10^15 cm⁻³ Na-doped Cu2O from growth at 670 °C and anion share 0.4 by VASP (PBEsol with hybrid band edges) → EA − EV 0.145 eV
AsLi2Na (#194) by r2SCAN → E_form -0.64 eV atom⁻¹
Sn in +3.5% strained Si(001) in the presence of Cl (Δμ = −0.45 eV) by r2SCAN → surface free energy γs 0.832 J/m2, distance to the nearest boundary in the phase diagram 0.55 eV, segregation energy E_seg -0.0874 eV
(21-30)-oriented CoDySi3 surface (#187), without spin polarization by r2SCAN → surface energy per unit area 1.65 J/m2
HfO2: the (−111) surface of monoclinic HfO2 with 1 N and 3 H added, and 2 O removed, structure 8e4af6 by our DFT code (PBEsol) → E − E_initial -1.81 eV
bismuth sulfochloride (BiSCl) (#11) by HSE06 → calculated bandgap energy 2.06 eV [expt.: BiSCl (SbSI type, Pnma): band gap = 1.89 eV]
Sr3ScGaO6 (R-3c), ion: H, by: interstitial, directions: 1 by r2SCAN (on a learned potential's structures, which DFT didn't relax again where its forces were small, with any size correction from that potential's own relaxations) → H interstitial migration barrier 0.50 eV
MgAl2Cl8 (C2/c) by r2SCAN+U, scaled to measurement → photoluminescence (PL) emission energy of divalent manganese from r2SCAN with a Hubbard U correction 2.02 eV
Cl5PSr4 (#71) by r2SCAN+rVV10 → net spin moment 0.00 Bohr magnetons per atom
SeSiTi (#129) by HSE06 → calculated bandgap energy 0.00 eV
tricalcium phosphate (Ca3(PO4)2) (#166) by r2SCAN+rVV10 → net spin moment 0.00 Bohr magnetons per atom
PaSiSe (I4/mmm) by r2SCAN → E_form -1.11 eV atom⁻¹
Be3Al2Si6O18 beryl by r2SCAN → E_form -3.08 eV atom⁻¹ [expt.: formation enthalpy = -9007 kJ/mol (beryl, 298 K)]
Nb Σ5(310) with C and H by our DFT code (PBE) → grain-boundary energy γGB 0.630 J/m2, solute segregation energy ΔE_seg -0.644 eV per solute, embrittling potency -0.187 eV per solute
Ac2I2Tl (#164) by vdW-DF-cx → mean atomic volume 41.8 Å³ per atom
maldonite (Au2Bi), (111)-oriented surface by PBE (remark: perhaps lowered by a distortion) → surface energy per unit area 0.65 J/m2
CeLa2O4S (#166) by r2SCAN+U → net spin moment 0.00 Bohr magnetons per atom
gamma-copper(I) iodide by HSE06 → calculated bandgap energy 2.67 eV [expt.: band gap = 3.0 eV (approximate)]
PrNiAs2 (I-4m2) by r2SCAN → mass density 7.26 g/cm3, E_hull (compound itself excluded from the hull) 36 meV per atom, density of states at the Fermi level 0.35 per eV per atom
BaBr4Zn (#52) by a hybrid's calculation of manganese's light (HSE06 ΔSCF on r2SCAN+U's structure, scaled to measurement) → Mn²⁺ emission energy 2.25 eV
hafnium tritelluride (HfTe3) (#11) by rev-vdW-DF2 → mass density 8.08 g/cm3, E_hull (compound itself excluded from the hull) -7 meV per atom, density of states at the Fermi level 0.34 per eV per atom
GeMo2W7 (#115) by r2SCAN → mean atomic volume 15.8 Å³ per atom
LuZr2Te6 (P-31m), (0001) surface by PBE → E_vac − EF 5.39 eV
Sc3Si5/Si (3/3 Ge in plane 1, doping 2.5 × 10²⁰ cm⁻³) by our DFT code (LDA) → n-type barrier height φBn -0.0741 eV, work of separation (WoS) 2.87 J/m2, depth of the electron chemical potential in the slab's own bands 0.074 eV, log₁₀ ρc (p-type) -8.30 Ω cm²